Computed values

At the r2SCAN level, Hf2Pt9Cu (space group P4/mmm) shows a rigidity modulus of 91.2 GPa, an elastic modulus (E) of 243 GPa, a Poisson's ratio of 0.33, a theoretical density of 19.4 g/cm^3, a hydrostatic bulk modulus of 244 GPa and an elastic anisotropy index Aᵁ of 0.38. At the r2SCAN level, A15 V3Rh shows a rigidity modulus of 115 GPa, an elastic modulus (E) of 297 GPa, a Poisson's ratio of 0.29, a theoretical density of 7.94 g/cm^3, a hydrostatic bulk modulus of 234 GPa and an elastic anisotropy index Aᵁ of 0.29. According to r2SCAN, VFe2Pd9 (space group P4/mmm) has a rigidity modulus of 76.2 GPa, an elastic modulus (E) of 201 GPa, a Poisson's ratio of 0.32, a theoretical density of 10.7 g/cm^3, a hydrostatic bulk modulus of 187 GPa and an elastic anisotropy index Aᵁ of 0.85. According to r2SCAN, MgCu2In (space group P63/mmc) has a rigidity modulus of 44.3 GPa, an elastic modulus (E) of 114 GPa, a Poisson's ratio of 0.28, a theoretical density of 6.71 g/cm^3, a hydrostatic bulk modulus of 87.4 GPa and an elastic anisotropy index Aᵁ of 0.19. According to r2SCAN, ordered Hf1.5Zr0.5Ag (space group P4mm) has a rigidity modulus of 53.3 GPa, an elastic modulus (E) of 139 GPa, a Poisson's ratio of 0.30, a theoretical density of 11.3 g/cm^3, a hydrostatic bulk modulus of 117 GPa and an elastic anisotropy index Aᵁ of 0.73. At the r²SCAN+rVV10 level, C10H14Cl2MnN2O2 (space group P-1) shows a rigidity modulus of 8.3 GPa, an elastic modulus (E) of 21.6 GPa, a Poisson's ratio of 0.31, a theoretical density of 1.72 g/cm^3, a hydrostatic bulk modulus of 18.7 GPa and an elastic anisotropy index Aᵁ of 1.3. At the r²SCAN+U+rVV10 level, CrV3O10 (space group P-4m2) shows a rigidity modulus of 40.9 GPa, an elastic modulus (E) of 103 GPa, a Poisson's ratio of 0.26, a theoretical density of 3.53 g/cm^3, a hydrostatic bulk modulus of 52.3 GPa and an elastic anisotropy index Aᵁ of 2.3. At the r2SCAN level, Sr3Ga2 (space group C2/c) shows a rigidity modulus of 12.9 GPa, an elastic modulus (E) of 33.5 GPa, a Poisson's ratio of 0.30, a theoretical density of 4.10 g/cm^3, a hydrostatic bulk modulus of 27.0 GPa and an elastic anisotropy index Aᵁ of 4.4. According to r2SCAN, Pt9ZnAl2 (space group P4/mmm) has a rigidity modulus of 90.9 GPa, an elastic modulus (E) of 243 GPa, a Poisson's ratio of 0.33, a theoretical density of 17.6 g/cm^3, a hydrostatic bulk modulus of 243 GPa and an elastic anisotropy index Aᵁ of 0.42. According to r2SCAN, MgPd9In2 (space group P4/mmm) has a rigidity modulus of 37.3 GPa, an elastic modulus (E) of 103 GPa, a Poisson's ratio of 0.39, a theoretical density of 10.7 g/cm^3, a hydrostatic bulk modulus of 154 GPa and an elastic anisotropy index Aᵁ of 3.3. According to r2SCAN, Sc2NiPtGa4 (space group Amm2) has a rigidity modulus of 62.8 GPa, an elastic modulus (E) of 161 GPa, a Poisson's ratio of 0.28, a theoretical density of 8.01 g/cm^3, a hydrostatic bulk modulus of 124 GPa and an elastic anisotropy index Aᵁ of 0.77. At the r2SCAN level, La3Y5S8 (space group R-3m) shows a rigidity modulus of 44.7 GPa, an elastic modulus (E) of 116 GPa, a Poisson's ratio of 0.29, a theoretical density of 5.11 g/cm^3, a hydrostatic bulk modulus of 92.8 GPa and an elastic anisotropy index Aᵁ of 2.6. At the r2SCAN level, AuSc5Se4 (space group I4/m) shows a rigidity modulus of 47.5 GPa, an elastic modulus (E) of 120 GPa, a Poisson's ratio of 0.26, a theoretical density of 5.91 g/cm^3, a hydrostatic bulk modulus of 82.6 GPa and an elastic anisotropy index Aᵁ of 0.80. At the r2SCAN level, Sc5Te (space group Cm) shows a rigidity modulus of 28.5 GPa, an elastic modulus (E) of 73.5 GPa, a Poisson's ratio of 0.29, a theoretical density of 4.05 g/cm^3, a hydrostatic bulk modulus of 58.7 GPa and an elastic anisotropy index Aᵁ of 0.33. At the r2SCAN level, Ti3Mn2Fe (space group P4/mmm) shows a rigidity modulus of 67.2 GPa, an elastic modulus (E) of 151 GPa, a Poisson's ratio of 0.12, a theoretical density of 6.31 g/cm^3, a hydrostatic bulk modulus of 67.2 GPa and an elastic anisotropy index Aᵁ of 0.11. According to r2SCAN, ordered Pt2Ge0.5Si0.5 (space group P4/mmm) has a rigidity modulus of 66.7 GPa, an elastic modulus (E) of 181 GPa, a Poisson's ratio of 0.36, a theoretical density of 15.2 g/cm^3, a hydrostatic bulk modulus of 206 GPa and an elastic anisotropy index Aᵁ of 1.3. According to r2SCAN, Rb2ThMo3O12 (space group C2/c) has a rigidity modulus of 19.0 GPa, an elastic modulus (E) of 48.0 GPa, a Poisson's ratio of 0.27, a theoretical density of 4.93 g/cm^3, a hydrostatic bulk modulus of 33.1 GPa and an elastic anisotropy index Aᵁ of 0.58. In the lab, Rb2ThMo3O12 (monoclinic) shows a density of 4.99 g/cm³ (single crystal). According to r2SCAN, ZrMnSb2 (space group P-3m1) has a rigidity modulus of 44.5 GPa, an elastic modulus (E) of 110 GPa, a Poisson's ratio of 0.24, a theoretical density of 6.87 g/cm^3, a hydrostatic bulk modulus of 68.9 GPa and an elastic anisotropy index Aᵁ of 0.84. At the r²SCAN+rVV10 level, ordered Mg0.5Zn0.5Te (space group R3m) shows a rigidity modulus of 17.5 GPa, an elastic modulus (E) of 46.3 GPa, a Poisson's ratio of 0.33, a theoretical density of 4.66 g/cm^3, a hydrostatic bulk modulus of 44.2 GPa and an elastic anisotropy index Aᵁ of 0.82. At the r2SCAN level, rock-salt AgBr (space group Fm-3m) shows a rigidity modulus of 10.1 GPa, an elastic modulus (E) of 28.2 GPa, a Poisson's ratio of 0.40, a theoretical density of 6.44 g/cm^3, a hydrostatic bulk modulus of 45.4 GPa and an elastic anisotropy index Aᵁ of 0.65. Experiment gives it a shear modulus of 8.8 GPa, a Young's modulus of 25.3 GPa, a Poisson's ratio of 0.399, a density of 6.44 g/cm³ (cubic) and a bulk modulus of 43.81 GPa (195 K). At the r2SCAN level, Y4Ge3S12 (space group R3c) shows a rigidity modulus of 16.1 GPa, an elastic modulus (E) of 44.2 GPa, a Poisson's ratio of 0.37, a theoretical density of 3.86 g/cm^3, a hydrostatic bulk modulus of 56.2 GPa and an elastic anisotropy index Aᵁ of 2.2. According to r2SCAN, K2PbF6 (space group P-3m1) has a rigidity modulus of 14.9 GPa, an elastic modulus (E) of 38.5 GPa, a Poisson's ratio of 0.29, a theoretical density of 4.63 g/cm^3, a hydrostatic bulk modulus of 30.1 GPa and an elastic anisotropy index Aᵁ of 0.13. At the r²SCAN+rVV10 level, Ba5P5I3 (space group C2/m) shows a rigidity modulus of 15.3 GPa, an elastic modulus (E) of 39.3 GPa, a Poisson's ratio of 0.29, a theoretical density of 4.45 g/cm^3, a hydrostatic bulk modulus of 31.0 GPa and an elastic anisotropy index Aᵁ of 1.2. According to r²SCAN+rVV10, NpBr3 (space group P63/m) has a rigidity modulus of 18.5 GPa, an elastic modulus (E) of 47.3 GPa, a Poisson's ratio of 0.28, a theoretical density of 6.65 g/cm^3, a hydrostatic bulk modulus of 34.8 GPa and an elastic anisotropy index Aᵁ of 1.2. As measured, it has a density of 6.62 g/cm³ (α, hexagonal).